{"compound": "Cd4S3Te", "space_group": "P-4m2, #115", "system": "Sb-for-S substitution (site 2 of 2), site fraction 1/12", "method": "optB86b-vdW", "remark": "doubtful", "net spin moment of the cell [μB]": 0.325, "largest spin moment on one atom [μB]": 0.079}
{"compound": "ZnHgTe2(100) slab", "space_group": "Pmn21, #31", "system": "4.4 Å slab", "method": "DFT-PBEsol", "electron affinity [eV]": 3.5}
{"compound": "Hf6In2N", "space_group": "P-3m1", "system": "(0001) surface, 10.2 Å film", "method": "DFT-PBEsol", "surface energy [J/m²]": 1.9}
{"compound": "Rh5NbZr6(001) slab", "space_group": "Immm, #71", "system": "20.6 Å slab", "method": "DFT-PBEsol", "calculated band gap [eV]": 0.0}
{"compound": "InIr2Ca2", "system": "(100)-oriented slab, thickness ≈ 10 Å, indices referred to the ordered cell", "method": "DFT (LDA)", "density of states within about 0.2 eV of the Fermi level [states/eV per atom]": 0.491}
{"compound": "AlIn7P7As", "space_group": "Pm, #6", "method": "DFT-HSE06", "calculated widest gap near the Fermi level [eV]": 1.403, "calculated gap between filled and empty levels [eV]": 1.403}
{"compound": "Ba2CdP2", "space_group": "Ibam", "method": "DFT-HSE06", "density [g/cm³]": 4.866, "mean distance to the nearest neighbour [Å]": 2.922, "lattice constant a [Å]": 7.141, "lattice constant b [Å]": 13.12, "lattice constant c [Å]": 6.544, "mean distance from P to its 2 nearest neighbours [Å]": 2.687}
{"compound": "Sn4Au5Cu", "space_group": "I4, #79", "method": "PET-MAD-S 1.6 (machine-learned potential)", "lowest optical phonon at the zone centre (negative if imaginary) [cm⁻¹]": 36.38}
{"compound": "WTa10(100) slab", "space_group": "C2/m, #12", "system": "17.5 Å slab", "method": "DFT-HSE06", "calculated band gap [eV]": 0.0}
{"compound": "Ca3STe2(10-10) slab", "space_group": "P63/mmc, #194", "system": "3.7 Å slab", "method": "PBEsol+D3(BJ)", "ionization energy [eV]": 3.6}
{"compound": "ferroelectric lithium metatantalate", "system": "Co-for-Li substitution, site fraction 1/8", "method": "DFT-r2SCAN", "net spin moment of the cell [μB]": 2, "largest spin moment on one atom [μB]": 2.012}
{"compound": "Ni7Ta", "space_group": "P-6m2, #187", "method": "DFT-HSE06", "density of states within about 0.4 eV of the Fermi level [states/eV per atom]": 0.733}
{"compound": "Ni2SeTe2(001) slab", "space_group": "P-1, #2", "system": "9.9 Å slab", "method": "DFT-r2SCAN", "work function [eV]": 4.8}
{"compound": "Zn2MgSr5", "space_group": "Fmmm, #69", "system": "La-for-Sr substitution (9-fold site), site fraction 1/20", "method": "DFT-PBEsol", "substitution energy [eV]": 0.3}
{"compound": "Nb2Cu3O8", "space_group": "P-1, #2", "system": "Mo-for-Nb substitution, site fraction 1/4", "method": "r²SCAN+D3(BJ)", "remark": "not the ground state; doubtful: it includes the strain energy of another functional's geometry", "substitution energy [eV]": 2.4}
{"compound": "D019 Fe3Ge", "space_group": "P63/mmc", "method": "optB86b-vdW", "density of states within about 0.4 eV of the Fermi level [states/eV per atom]": 0.883, "spin polarisation near the Fermi level [%]": -23.82, "largest spin moment on one atom [μB]": 2.053, "lab value": "ordered moment 2 μB (hexagonal kagome, Mn3Sn type, for Fe)"}
{"compound": "La6LuYO2", "space_group": "Pmma, #51", "method": "DFT-r2SCAN", "formation energy [eV per atom]": -1.2}
{"compound": "Cd4Rb4O2SeS3", "space_group": "P1, #1", "method": "DFT-PBEsol", "calculated band gap [eV]": 1.5}
{"compound": "ZnRh4Sc3(10-10) slab", "space_group": "R-3m, #166", "system": "5.1 Å slab", "method": "DFT-HSE06", "remark": "doubtful: it includes the strain energy of another functional's geometry", "surface energy [J/m²]": 2.0}
{"compound": "SnZrCa2N4", "space_group": "P2/m, #10", "system": "neutral vacant Ca site (site 1 of 2), supercell size: 32 atoms", "method": "DFT-PBEsol", "remark": "doubtful: the moment doesn't fit the electron count, so bands are partly filled on this k-mesh", "net spin moment of the cell [μB]": 1.256, "largest spin moment on one atom [μB]": 0.128}
{"compound": "PbBa4At4(001) slab", "space_group": "C2/m, #12", "system": "10.6 Å slab", "method": "WC", "remark": "doubtful: it includes the strain energy of another functional's geometry", "surface energy [J/m²]": 0.1}
{"compound": "LaRhGe2", "space_group": "Cmcm", "system": "(001) surface, 4.3 Å film", "method": "r²SCAN+D3(BJ)-ATM", "surface energy [J/m²]": 1.3}
{"compound": "Ga6Pt4La", "space_group": "P-6m2, #187", "method": "DFT-PBEsol", "bulk modulus [GPa]": 146}
{"compound": "AuPd3Ca2Si4", "space_group": "P-4m2, #115", "system": "neutral vacant Ca site, supercell size: 40 atoms", "method": "DFT-HSE06", "density of states within about 0.4 eV of the Fermi level [states/eV per atom]": 0.397}
{"compound": "Pb4MgS4Se(100) slab", "space_group": "Imm2, #44", "system": "4.1 Å slab", "method": "DFT-r2SCAN", "ionization energy [eV]": 4.9}
{"compound": "ZnNi4U", "space_group": "F-43m, #216", "system": "Lu-for-U substitution, site fraction 1/4", "method": "DFT-HSE06", "substitution energy [eV]": -1.1}
{"compound": "Ti3S", "space_group": "Cmcm, #63", "method": "TM", "remark": "doubtful: it includes the strain energy of another functional's geometry", "formation energy [eV per atom]": -0.9}
{"compound": "In2TeSe", "space_group": "P-3m1, #164", "system": "two-dimensional (2D) nanosheet, 1-layer", "method": "rev-vdW-DF2", "cleavage energy [J/m²]": 0.2}
{"compound": "Y2GeCl2", "space_group": "R-3m, #166", "system": "two-dimensional (2D) nanosheet, 2-layer stack", "method": "HSE06+D3", "calculated smallest direct gap [eV]": 1.103}
{"compound": "BaAs2P", "space_group": "C2/m", "method": "SCAN+rVV10", "hole mass (harmonic mean over directions) [m_e]": 0.560}
{"compound": "Cr3V3Ge2", "space_group": "R32, #155", "method": "PET-OMat-S (machine-learned potential)", "elastic constant C44 [GPa]": 106.7, "Poisson's ratio (Hill average)": 0.276, "longitudinal speed of sound in a polycrystal [km/s]": 6.816, "transverse speed of sound in a polycrystal [km/s]": 3.794, "elastic Debye temperature [K]": 539.3}
{"compound": "L12 CrPd3", "space_group": "Pm-3m", "method": "PBEsol+DMFT", "largest lasting moment of a d shell in the paramagnet [μB]": 4.423, "largest instantaneous moment of a d shell [μB]": 4.499}